Simulation summary

At the r2SCAN meta-GGA level, Ag₆O₈Re₂SeTe (space group P2₁) shows a volume of 19.7 Å³/atom.
According to PBE0, CuF₃₂Pa₄Tl₁₁ (space group C2) has a calculated least direct gap of 4.10 eV and a density of 6.76 g/cm³.
At the r2SCAN+rVV10 level, In₂MgP₄S₁₂ (space group P2) shows a formation energy of -0.60 eV/atom.
According to r2SCAN meta-GGA, a (100)-oriented Al₂O₄Pb surface (space group Ama2) has a surface energy of 1.06 J/m2.
According to derived from HSE06, and from the study of doping limits (r2SCAN, against HSE06's band edges), CuAl3TeS4 (space group C2) has a span between the two doping limits of 0.77 eV.
According to r2SCAN+rVV10, SrCaYAgHg2O6 (space group P21/m) has an energy above competing phases of 35 meV/atom.
At the r2SCAN+rVV10 level, hcp La (space group P6₃/mmc) (spin polarization neglected) shows a volume of 36.8 Å³/atom. Experimentally, La (Fm-3m) has a volume of 37.03 Å³/atom (diffraction).
According to r2SCAN+U, Mg6Cr2RhV9O24 (space group P-1) has a calculated band gap of 1.24 eV.
At the r2SCAN+rVV10 level, a (011)-oriented K₄S₂Se₂Si surface (space group P2₁2₁2) shows a surface energy of 0.26 J/m2.
At the r2SCAN+rVV10 level, ScIrAl2 (space group Fm-3m) shows a bulk modulus of 158 GPa.
At the r2SCAN meta-GGA level, a (112)-oriented RuV₂ surface (space group I4/mmm) shows a surface energy of 3.28 J/m2.
According to r2SCAN+U, ordered CsFeSn₀.₁₂₅Ge₁.₈₇₅O₆ (space group P1) has a largest atomic moment of 3.82 μB, a magnetisation of 0.00 T and a lead of parallel spins over the best other order of -5 meV per magnetic atom.
According to r2SCAN+U, Vac_O× in Ni₇O₂₇Sr₁₄ (space group Immm) (under oxygen-rich conditions) has a formation energy of 0.29 eV.
According to r2SCAN meta-GGA, O₆Tl₂W (space group Pbcn) has a bulk modulus of 90 GPa.
According to r2SCAN meta-GGA, Ba₉Hf₇O₂₁ (space group P4/mmm) has a volume of 16.1 Å³/atom.
At the DD-r2SCANH with spin-orbit coupling level, Ca₃LiMg₃S₇SeY (space group R3m) shows a calculated band gap of 3.96 eV.
According to r2SCAN meta-GGA, a (202̄3)-oriented GdLa surface (space group P6₃/mmc) has a work function of 3.11 eV.
According to r2SCAN meta-GGA, Gd₂Mn₂O₇ (space group P2₁) has a density of 7.23 g/cm³, an energy above competing phases of 23 meV/atom and a cohesive energy of 5.97 eV/atom.
At the HSE06 hybrid DFT level, Cd3Zn7Al4Se15 (space group P1) shows a calculated band gap of 2.69 eV.
At the HSE06 hybrid DFT level, AgAlBe₂O₄ (space group P3̄m1) shows a volume of 8.8 Å³/atom.
At the r2SCAN meta-GGA level, BaGaN₃TaTh (space group Cmcm) shows a magnetic moment of 0.00 μB/atom.
At the DFT (PBEsol) level, BNiTa (space group Cmcm) shows a bulk modulus of 276 GPa.
According to r2SCAN meta-GGA, GePt₅Ti (space group P4/mmm) has a density of 16.56 g/cm³, an energy above competing phases of -42 meV/atom, a cohesive energy of 6.02 eV/atom and a states at Fermi level of 0.19 per eV per atom.
According to r2SCAN meta-GGA, KSm3Cu8Si6As2 (space group P4/mmm) has a volume of 17.2 Å³/atom.